Computed values

| Compound | Space group | Case | measured | Functional | Remark | Result |
|---|---|---|---|---|---|---|
| Ga4SeS3 | P3m1 | +1.5% (0001) biaxial strain | - | PBE+D3(BJ) | without LO-TO splitting | highest optical phonon frequency at Γ 340 cm-1 |
| merenskyite (palladium ditelluride) | - | uniaxially strained by +2% along [1-100] | unstrained PdTe2 (P-3m1): volume = 23.90 Å³/atom (113 K, diffraction) | MACE-MPA-0 (machine-learned potential) | - | cell volume per atom 25.6 Å^3/atom |
| ZnSnN2 (zinc tin nitride) | Pmn2_1 | - | - | r2SCAN | - | energy relative to the Pna21 ordering 98.43 meV/atom |
| InNaO | P4/mmm | +1% biaxial strain in (001), no Poisson relaxation | - | PBEsol | - | density of states N(E) averaged over approximately EF ± 0.2 eV 0.223 states/eV per atom; strain-induced change in total energy 0.743 meV/atom; half-trace of the in-plane stress tensor (compression negative) 0.924 GPa |
| InAlN2 | P3m1 | +1% (0001) biaxial strain | - | MACE-MPA-0 (machine-learned potential) | - | cell volume per atom 13.4 Å^3/atom |
| KLiNb2O6 | R32 | at p = 4 GPa | - | LDA | - | electron effective mass 0.48 m_e |
| KAg3Se2 | C2/m | +3% biaxial strain in (010), no Poisson relaxation | - | PBE | - | strain-induced change in total energy 7.863 meV/atom; half-trace of the in-plane stress tensor (compression negative) 1.585 GPa |
| β-tin selenide | - | - | SnSe (orthorhombic (GeS-type, Pnma)): smallest direct gap = 1.07 eV (single crystal, 20 K, photoreflectance) | HSE06@PBE | - | theoretical lowest direct bandgap 0.632 eV |
| cubic double perovskite Sr2CdWO6 | Fm-3m | - | - | PET-OMat-S+D3(BJ) (machine-learned potential) | - | cell volume per atom 14.3 Å^3/atom |
| BaCaZr2O6 | Cmmm | - | - | rigid-ion Morse (force field) | - | cell volume per atom 14.2 Å^3/atom |
| CuCoCrO4 | Cmcm | - | - | PBE+U | - | largest local spin magnetic moment μ_spin 2.660 Bohr magnetons |
| Y3CF5 | P-62m | - | - | HSE06@PBE | - | theoretical VBM–CBM gap 2.19 eV |
| Ta2Ag | I4/mcm | - | - | EAM (force field) | - | polycrystalline shear modulus in the Voigt-Reuss-Hill approximation 56.35 GPa; Young's modulus E in the Hill approximation 155.1 GPa; single-crystal elastic constant C11 279.6 GPa; single-crystal elastic constant C12 220.2 GPa; single-crystal elastic constant C13 160.2 GPa; single-crystal elastic constant C33 260.6 GPa |
| TaO2F (tantalum dioxyfluoride) | P4/mmm | uniaxially strained by -1.2% along [001] | - | PBE | - | strain-induced change in total energy 2.618 meV/atom; σ_uniaxial (tensile > 0) -4.170 GPa |
| gamma-copper(I) iodide | - | - | volume = 29.08 Å³/atom (diffraction) | PBEsol | - | cell volume per atom 26.2 Å^3/atom |
| Co3Ni2Si10 | R-3m | - | - | PET-OMat-S (machine-learned potential) | - | cell volume per atom 12.9 Å^3/atom |
| LaAlTe3 | P3m1 | - | - | LDA | - | electron effective mass 0.17 m_e |
| Mg3Bi2 (magnesium bismuthide) | Pn-3m | - | Mg3Bi2 (P-3m1): bulk modulus = 38.4 GPa (resonant ultrasound spectroscopy) | SevenNet-0 (machine-learned potential) | - | incompressibility 24 GPa |
| Zr3Sc | Pm-3m | +1.12% shear strain between [110] and [001] | - | LDA | - | total density of states (TDOS) at EF 1.428 states/eV per atom; strain-induced change in total energy 0.427 meV/atom; shear stress component 0.548 GPa |
| NbP (niobium phosphide) | P-6m2 | -0.75% (10-10) biaxial strain | - | SCAN | - | cell volume per atom 15.8 Å^3/atom |
| TiPtTe4 | P2/m | at p = 2 GPa | - | PBE+D3(BJ) | - | largest Te–ligand distance in the first coordination shell 2.755 angstrom; relative volume change -3.546 % |
| HfTi2NiSi4 | Pm | +0.75% (100) biaxial strain | - | SCAN | - | theoretical VBM–CBM gap 0.00 eV |
| antifluorite sodium selenide | - | - | - | GW (G0W0 from PBE) | - | theoretical VBM–CBM gap 3.46 eV |
| SnS2 | - | sheet, +0.75% biaxial strain in its plane | - | LDA | - | IP 6.94 eV |